Computed values

r2SCAN run on PtAu (#166) finished: electrons per atom (filled shells, Pt 5d) = 9.0, band centre from the Fermi level (filled shells, Pt 5d) = -2.91 eV, electrons per atom (filled shells, Au 5d) = 9.7, band centre from the Fermi level (filled shells, Au 5d) = -4.24 eV
r2SCAN run on YIrSn (Pnma) finished: states at the Fermi level = 0.47 per eV per atom
r2SCAN+rVV10 run on Ca3TeSe2 (#164) finished: electron mass (in the ab plane) = 0.39 m_e, electron mass (along c) = 0.40 m_e
r2SCAN run on ScNiRh2 (#123) finished: bulk modulus = 182 GPa
r2SCAN + spin-orbit coupling run on MoO2F2 (Cmcm) finished: valence spin splitting = 0.00 meV, valence spin splitting coefficient α = 0.00 eV Å, conduction spin splitting = 0.00 meV, conduction spin splitting coefficient α = 0.00 eV Å
r2SCAN run on CaSi (#63) finished: nearest neighbours (Si–Si) = 2.40 Å, nearest neighbours (Ca–Si) = 3.08 Å
r2SCAN+U shifted to the HSE06 gap run on YFeSbO6 (#149) finished: calculated onset above band gap = 0.14 eV, onset of direct absorption at 10 per μm = 2.09 eV, direct absorption at 589 nm = 13 per μm, efficiency of an ideal solar cell 0.5 μm thick by direct absorption = 18.5 %
r2SCAN shifted to the HSE06 gap run on Na2Rh2TiO6 (#12) finished: onset of direct absorption at 1 per μm = 3.34 eV, calculated onset above band gap = 0.16 eV, onset of direct absorption at 10 per μm = 3.41 eV, direct absorption at 589 nm = 0.00 per μm, efficiency of an ideal solar cell 0.5 μm thick by direct absorption = 1.9 %
r2SCAN+rVV10 run on RbIrH2Cl8 (#2) finished: formation energy = -0.92 eV/atom
r2SCAN run on CaAg8Ga4 (#139) finished: colour CIELAB (L*) = 89, colour CIELAB (a*) = -1, colour CIELAB (b*) = 3, colour CIELAB (C*) = 3
r2SCAN run on LaZn4 (#63) finished: formation energy = -0.37 eV/atom; vs measured: formation enthalpy -162 kJ/mol (give or take 0.031, at 298 K, by solution calorimetry in tin)
HSE06 run on Ag2CdSnBr6 (#146) finished: calculated band gap = 2.96 eV
r2SCAN run on Zr3CoAl3Sn2 (#189) finished: net magnetic moment = 0.17 μB/atom
r2SCAN run on VNi4Ru (#63) finished: volume = 11.3 Å³/atom
r2SCAN run on Ta4NiGa (#124) finished: absorption of a small sphere in water (400 to 700 nm) = 12 μm²/μm³, absorption of a small sphere in water (700 to 1350 nm) = 4.0 μm²/μm³
HSE06 run on KBiF6 (#206) finished: calculated least direct gap = 5.48 eV, calculated band gap with spin-orbit coupling = 5.44 eV, calculated least direct gap with spin-orbit coupling = 5.51 eV
r2SCAN run on Cr2Pt5Al (#55) finished: resistivity times mean free path along worst axis = 22.5 ×10⁻¹⁶ Ω m², spin polarisation of current = 20 %
r2SCAN run on Sc6IrPt5 (Cmmm) finished: resistivity times mean free path along worst axis = 9.05 ×10⁻¹⁶ Ω m²
r2SCAN run on Sr2ScSnO6 (#225) finished: plasma frequency = 1.87 eV, rms Fermi velocity = 1.97 ×10⁵ m/s, resistivity times mean free path = 31.1 ×10⁻¹⁶ Ω m², spin polarisation of current = -100 %
r2SCAN shifted to the HSE06 gap run on AgIrS2 (#194) finished: refractive index at 589 nm (across c) = 3.52, refractive index at 589 nm (along c) = 4.19
r2SCAN+rVV10 shifted to the HSE06 gap run on InSe2 (C2/m) finished: refractive index at 589 nm (along b) = 3.50, refractive index at 589 nm (nearly perpendicular to the bc plane) = 3.53, refractive index at 589 nm (at 4° from c) = 3.91
r2SCAN+rVV10 run on K5CoO2S (#123) finished: mean Bader charge (K) = 0.78 e, mean Bader charge (Co) = 0.29 e, mean Bader charge (O) = -1.33 e, mean Bader charge (S) = -1.57 e
r2SCAN+U shifted to the HSE06 gap run on K2NiPuO6 (#139) finished: refractive index at 589 nm (across c) = 2.53, refractive index at 589 nm (along c) = 2.48
r2SCAN+rVV10 run on BiCuO2 (#11) finished: bulk over shear modulus = 2.39, longitudinal sound speed = 3.28 km/s, transverse sound speed = 1.70 km/s, mean sound speed = 1.90 km/s, Debye temperature = 226 K, minimum lattice thermal conductivity = 0.59 W/(m K)
r2SCAN run on Pd3In8Ga (#221) (remark: metallic, and in good metals electrons carry most of the heat) finished: bulk over shear modulus = 2.79, longitudinal sound speed = 3.72 km/s, transverse sound speed = 1.83 km/s, mean sound speed = 2.05 km/s, Debye temperature = 217 K, minimum lattice thermal conductivity = 0.52 W/(m K)
r2SCAN run on HfPd4Au2 (#1) finished: nearest neighbours (Hf–Pd) = 2.71 Å, nearest neighbours (Pd–Au) = 2.77 Å, nearest neighbours (Pd–Pd) = 2.77 Å
r2SCAN+rVV10 run on WMo2S6 (#156) finished: mean Bader charge (W) = 1.46 e, mean Bader charge (Mo) = 1.31 e, mean Bader charge (S) = -0.68 e
r2SCAN run on V2WMo (P4/mmm) finished: states at the Fermi level per eV per atom of its element (V 3d) = 0.66, states at the Fermi level per eV per atom of its element (W 5d) = 0.49, states at the Fermi level per eV per atom of its element (Mo 4d) = 0.48
r2SCAN run on LiTlCrO4 (#173) finished: hole mass (in the ab plane) = 4.7 m_e, hole mass (along c) = 3.7 m_e
r2SCAN run on TiGaAl (#141) finished: mean Bader charge (Ti) = 1.02 e, mean Bader charge (Ga) = -0.79 e, mean Bader charge (Al) = -0.22 e
r2SCAN+rVV10 run on NiAlTe (#160) finished: colour CIELAB (L*) = 70, colour CIELAB (a*) = 6, colour CIELAB (b*) = 1, colour CIELAB (C*) = 6
HSE06 run on Am2Ru2O7 (#227) finished: calculated band gap = 0.49 eV